Calculated properties

Formula & Space group & System & Functional & Remark & Result & expt. \\
\hline
tetragonal Al$_2$B$_3$N$_5$ & #119 & under 4 GPa pressure & DD-PBE0 & - & calculated direct band gap 5.165 eV & - \\
InGa3P2Sb2 & P-4m2 & -2% biaxial strain in the (001) plane & LDA & - & strain energy per atom 6.668 meV atom⁻¹; avg. in-plane stress (+ = tension) -2.186 GPa & - \\
L12 ScRh$_3$ & - & - & PET-OMat-S (machine-learned potential) & - & mean atomic volume 15.1 A^3/atom & volume 14.93 Å³/atom (diffraction) \\
trigonal CaCd$_2$As$_2$ & #164 & - & PET-MAD-S 1.6 (machine-learned potential) & - & mean atomic volume 24.2 A^3/atom & volume 23.99 Å³/atom (diffraction) \\
rhombohedral CuGaC$_4$PN$_3$ & #160 & - & r2SCAN+D3(BJ)-ATM & doubtful & m$_h$* (harmonic average over directions) 3.121 m_e & - \\
Ag2BaGeCl6 & R3 & - & WC & - & calculated direct band gap 2.670 eV & - \\
monoclinic KSbO$_2$ & #15 & - & r2SCAN & - & average distance from the O site to its 2 nearest neighbors 2.082 Å & - \\
Cs2ScInBr6 & R-3 & - & PET-MAD-S 1.6 (machine-learned potential) & - & mean atomic volume 38.0 A^3/atom & - \\
Ta2ZrGe6 & C222 & - & PBEsol & - & lowest zone-center optical phonon frequency (negative if imaginary) 82.36 cm⁻¹; λ$_{ep}$ 0.242; electronic mean free path at T = 300 K 14.22 nm & - \\
tetragonal Hf$_4$Fe & #87 & under 6 GPa pressure & AM05 & - & calculated VBM–CBM gap 0.00 eV & - \\
ScNb2Mg & P4/mmm & - & PET-OMat-S (machine-learned potential) & - & bulk modulus B$_0$ 94 GPa & - \\
orthorhombic CdZn$_2$SSe$_2$ & #44 & - & r2SCAN & - & mean atomic volume 23.5 A^3/atom & - \\
K4AuCl3 & Pm-3m & - & LDA & - & ν (Hill average) 0.298; longitudinal sound speed in the polycrystalline material 3.298 km s⁻¹; v$_t$ (polycrystal) 1.768 km s⁻¹; Debye temperature from elastic wave velocities 190.8 K & - \\
rhombohedral LiScPb$_2$O$_6$ & #146 & - & r2SCAN+rVV10 & - & mean atomic volume 12.4 A^3/atom & - \\
cubic RhSi$_2$ & #225 & - & HSE06 & - & bulk modulus B$_0$ 177 GPa & - \\
Ru2B3 & P63/mmc & - & r2SCAN & - & formation energy from the elements -0.36 eV/atom & - \\